Calculated properties

Compound; Space group; System; Functional; Remark; Result; experimental value
Sc2Hf3C4B; R3m; on the lattice of Sc2Hf3C4N; DFT-PBEsol; -; density of states within about 0.2 eV of the Fermi energy 0.428 states/eV per atom; -
MoN; P63/mmc, no. 194; ε_biax = -0.8% in the (0001) plane; DFT-PBEsol; -; "density of states within about 0.2 eV of the Fermi energy 0.378 states/eV per atom; E(ε) − E(0) 2.928 meV/atom; average in-plane stress (tensile positive) -6.127 GPa"; -
Ga6WZr; C2/m, no. 12; -; DFT-PBE; -; density of states within about 0.2 eV of the Fermi energy 0.350 states/eV per atom; -
Zr2InC MAX phase; P63/mmc; -; DFT (LDA); -; density of states within about 0.2 eV of the Fermi energy 0.296 states/eV per atom; -
TaWS3Se; P3m1; -; PBE+D3(BJ); -; density of states within about 0.2 eV of the Fermi energy 0.407 states/eV per atom; -
MoTiN2; P3m1, no. 156; -; RPBE; -; "density of states within about 0.2 eV of the Fermi energy 0.444 states/eV per atom; avg. Fermi velocity vF 2.432 10⁵ m/s"; -
beta-SrSi2; -; -; DFT-PBEsol; -; density of states within about 0.2 eV of the Fermi energy 0.288 states/eV per atom; -
ZrTaTi2Si4; Pmm2; -; revTPSS; doubtful; density of states within about 0.2 eV of the Fermi energy 0.550 states/eV per atom; -
NbVSe4; Cmmm, no. 65; -; DFT-PBE; -; "density of states within about 0.2 eV of the Fermi energy 0.722 states/eV per atom; spin polarisation near the Fermi level 17.79 %; largest on-site spin moment 0.616 μ_B"; -
RuNi; P4/mmm, no. 123; -; WC; -; "density of states within about 0.2 eV of the Fermi energy 1.431 states/eV per atom; avg. Fermi velocity vF 3.576 10⁵ m/s"; -
Al3Ru; P-6m2, no. 187; -; DFT-PBEsol; -; "density of states within about 0.2 eV of the Fermi energy 0.596 states/eV per atom; avg. Fermi velocity vF 5.326 10⁵ m/s"; -
SnLiMg; F-43m, no. 216; [111] axis strained uniaxially by +1%; DFT-PBE; -; "density of states within about 0.2 eV of the Fermi energy 0.429 states/eV per atom; avg. Fermi velocity vF 8.347 10⁵ m/s"; -
Zn4Ni5Si; P4/mmm, no. 123; -; WC; -; density of states within about 0.2 eV of the Fermi energy 0.386 states/eV per atom; -
AgSbSe2; P4/mmm; +0.75% uniaxial strain along [110]; DFT-PBEsol; -; "density of states within about 0.2 eV of the Fermi energy 0.273 states/eV per atom; avg. Fermi velocity vF 4.435 10⁵ m/s; E(ε) − E(0) 0.381 meV/atom; uniaxial stress (+ tensile, − compressive) 0.820 GPa"; -
ZrN; Fm-3m, no. 225; lattice fixed to that of TiN; DFT-PBEsol; -; "density of states within about 0.2 eV of the Fermi energy 0.255 states/eV per atom; avg. Fermi velocity vF 12.35 10⁵ m/s"; -
Au2In; I4/mmm; on the lattice of Au2Al; DFT-PBEsol; -; "density of states within about 0.2 eV of the Fermi energy 0.235 states/eV per atom; avg. Fermi velocity vF 12.38 10⁵ m/s"; -
TlLaMg; P-62m, no. 189; uniaxial strain ∥ [11-20]: +1.6%, transverse dimensions constant; DFT-PBE; doubtful; density of states within about 0.2 eV of the Fermi energy 0.281 states/eV per atom; -
C15 LuFe2; Fd-3m; spins ferromagnetic; DFT-PBE; -; "density of states within about 0.2 eV of the Fermi energy 0.923 states/eV per atom; spin polarisation near the Fermi level 8.45 %; largest on-site spin moment 1.823 μ_B"; LuFe2 (Fd-3m): ordered moment 1.7 μB (for Fe, by neutron diffraction)
ordered PbSn0.5Ge0.5; P-4m2, no. 115; -; DFT (r2SCAN); -; "density of states within about 0.2 eV of the Fermi energy 0.172 states/eV per atom; avg. Fermi velocity vF 6.623 10⁵ m/s"; -
ZrTiH2; Pmmm; -; DFT-PBE; -; "density of states within about 0.2 eV of the Fermi energy 0.593 states/eV per atom; avg. Fermi velocity vF 2.811 10⁵ m/s"; -
Li3SeS2; P4/mmm, no. 123; external pressure of 5 GPa; DFT-PBEsol; -; density of states within about 0.2 eV of the Fermi energy 0.267 states/eV per atom; -
NbTaCN; R3m, no. 160; ε_biax = +1% in the (10-10) plane; DFT-PBE; -; "density of states within about 0.2 eV of the Fermi energy 0.295 states/eV per atom; avg. Fermi velocity vF 7.699 10⁵ m/s; E(ε) − E(0) 3.899 meV/atom; average in-plane stress (tensile positive) 5.501 GPa"; -
ZrW3Si5; Cm, no. 8; -; DFT (LDA); -; density of states within about 0.2 eV of the Fermi energy 0.398 states/eV per atom; -
Sr2N; R-3m; +1% uniaxial strain along [0001]; DFT-PBEsol; -; "density of states within about 0.2 eV of the Fermi energy 0.321 states/eV per atom; avg. Fermi velocity vF 4.659 10⁵ m/s; E(ε) − E(0) 0.344 meV/atom; uniaxial stress (+ tensile, − compressive) 0.431 GPa"; -
CoFe7; Im-3m, no. 229; -; LDA (VWN); -; "density of states within about 0.2 eV of the Fermi energy 0.906 states/eV per atom; spin polarisation near the Fermi level 25.89 %; largest on-site spin moment 2.311 μ_B"; -
CuInTe2; R-3m; -; r2SCAN+D3(BJ)-ATM+SOC; -; "density of states within about 0.2 eV of the Fermi energy 0.550 states/eV per atom; avg. Fermi velocity vF 6.172 10⁵ m/s"; -
In2CuCoLi4; R3m, no. 160; -; DFT (LDA); -; "density of states within about 0.2 eV of the Fermi energy 0.519 states/eV per atom; largest on-site spin moment 0.000 μ_B"; -
SnInMn6C2; P4/mmm, no. 123; -; DFT (LDA); -; "density of states within about 0.2 eV of the Fermi energy 0.787 states/eV per atom; spin polarisation near the Fermi level -39.73 %; largest on-site spin moment 1.178 μ_B"; -
rock salt LaP; Fm-3m, no. 225; +1.2% shear deformation between [110] and [001]; WC; doubtful; density of states within about 0.2 eV of the Fermi energy 0.115 states/eV per atom; -
InCo2CuO4; C2/m, no. 12; under biaxial strain of +2% in the (001) plane, other dimensions fixed; DFT-PBE; -; "density of states within about 0.2 eV of the Fermi energy 0.476 states/eV per atom; E(ε) − E(0) 9.409 meV/atom; average in-plane stress (tensile positive) 5.963 GPa"; -
Ni2LaGe2; I4/mmm, no. 139; -; DFT (LDA); -; density of states within about 0.2 eV of the Fermi energy 0.794 states/eV per atom; -
Fe5Rh4Ir; P4/m; -; DFT-PBEsol; -; "density of states within about 0.2 eV of the Fermi energy 1.027 states/eV per atom; spin polarisation near the Fermi level -72.54 %; largest on-site spin moment 3.231 μ_B"; -